PBE gives TiNbCN (#123) a lattice constant a of 3.101 Å, a unit-cell edge length c of 4.365 Å, a ρ_calc of 6.598 g/cm3 and a mean nearest-neighbour (NN) spacing of 2.183 Å.

PBE predicts that Zr3Si3N8 (#174) has a conduction-band effective mass of 0.47 m_e.

PBE predicts that a sheet of W2Se3S (-1% biaxial strain in its plane) (remark: without LO-TO splitting) has a top zone-centre optical mode of 386 cm-1.

MACE-MPA-0 (machine-learned potential) predicts that FeCoNiPt (P4/mmm) has an atomic volume of 12.7 Å3/atom.

PBEsol gives Y3TaO7 (#63) (on the lattice of Sc3TaO7) a conduction-band effective mass of 1.06 m_e.

Measurements on unstrained CdMnTe2 (alloy, F-43m) find a band gap of 2.1 eV (293 K, optical absorption edge). PBEsol gives CdMnTe2 (#65) (+1% biaxial strain in the (100) plane) a theoretical band-gap energy of 0.00 eV.

r²SCAN predicts that BiRuO3 (#161) (-1.2% uniaxial strain along [0001]) has an atomic volume of 12.1 Å3/atom.

PBE gives Ce2CoZrO6 (#225) a lattice constant a of 7.956 Å, a ρ_calc of 6.943 g/cm3 and a mean nearest-neighbour (NN) spacing of 2.116 Å.

PBEsol predicts that HfTi2NbN4 (P2/m) (at 12 GPa) has an atomic volume of 9.8 Å3/atom.

r²SCAN gives Si3C2Ge (#156) (remark: doubtful: it includes the strain energy of another functional's geometry) an enthalpy of formation of 0.19 eV/atom.

PET-OMAD-S (machine-learned potential) predicts that PbBi2SnO6 (#155) has an atomic volume of 16.6 Å3/atom.

PET-MAD-S 1.6 (machine-learned potential) predicts that TiMoN2 (#164) has a compression modulus of 282 GPa.

MACE-MPA-0 (machine-learned potential) predicts that ZnCd3Se4 (P-43m) has a compression modulus of 43 GPa.

revPBE predicts that Si5Ge3 (#215) (+2.4% biaxial strain in the (111) plane, other dimensions held) has a conduction-band effective mass of 0.14 m_e.

revPBE predicts that Pd2Ni3 (#12) (spins ferromagnetic) has a mean density of states in a window of roughly ±0.4 eV centred on E_F of 1.482 states/eV per atom, a spin polarization near E_F of -67.14 % and a highest spin moment of any atom of 0.822 μB.

SCAN gives Ge4N4SO (#8) a conduction-band effective mass of 0.28 m_e.

PBE gives IrCoNiSi6 (I4mm) (at 12 GPa) a mean density of states in a window of roughly ±0.2 eV centred on E_F of 0.278 states/eV per atom.

PW91 predicts that AlZrTaC3 (#15) has a mean density of states in a window of roughly ±0.4 eV centred on E_F of 0.201 states/eV per atom and a configurational energy (Imm2 ordering taken as zero) of 6.929 meV atom⁻¹.

PBE gives In2ScAlN4 (#8) (on the lattice of In2GaAlN4) a conduction-band effective mass of 0.20 m_e.

PET-OMat-S (machine-learned potential) gives Pt3Zn3Sn2 (Pm) a compression modulus of 91 GPa.

HSE06@PBE predicts that Pb8S2Se3Te3 (#25) (+2% uniaxial strain along [001], other dimensions held) has a theoretical band-gap energy of 0.91 eV.

In the lab, unstrained Sr2ZnMoO6 (I4/m) shows a volume of 12.46 Å³/atom (diffraction). LDA gives Sr2ZnMoO6 (#225) (-1% uniaxial strain along [001]) an atomic volume of 11.8 Å3/atom.

PBEsol gives MnMoPAs (#156) (remark: not the ground state) a magnetization M of 0.44 μB per atom.

In experiments on unstrained HfSiO4 (hafnon, zircon type, I41/amd), the density is 7 g/cm³. PBEsol predicts that HfSiO4 (#216) (-1.2% uniaxial strain along [111]) has a lattice constant a of 8.193 Å, a ρ_calc of 3.269 g/cm3, a mean nearest-neighbour (NN) spacing of 1.674 Å, a shortest bond length from O to its first coordination sphere of 1.625 Å, a maximum distance from O to its first-shell neighbors of 1.626 Å and a ⟨ε_⊥⟩ of 0.457 %.